## CsCl-type LuPd in Pm-3m
DFT (PBE) results
volume: 20 Å³/atom
experiment: volume 19.91 Å³/atom (diffraction)

## CaSnSiS4 in P21
HSE06 hybrid DFT results
computed band gap: 2.5 eV

## Cs2TeSe2 in Immm
r2SCAN meta-GGA results
formation energy: -1.0 eV/atom

## zirconium osmium antimonide Zr6OsSb2 in P-62m
r2SCAN meta-GGA results
volume: 22 Å³/atom

## sodium iridium sulfide NaIrS2 in R3m
r2SCAN meta-GGA results
difference 1/ε∞ − 1/ε0 behind the cooling: 0.0349

## Pd-Be compound Pd4Be3 in I4/mmm
r2SCAN meta-GGA results
net magnetic moment: 0.0 μB/atom

## Li-Mg-Ga compound LiMgGa2 in P4/mmm
DFT-LDA results
volume: 16 Å³/atom

## LiReIr4Zn2 in P-6m2, no spin
r2SCAN meta-GGA results
cohesive energy: 5.28 eV/atom
states at Fermi level: 0.606 per eV per atom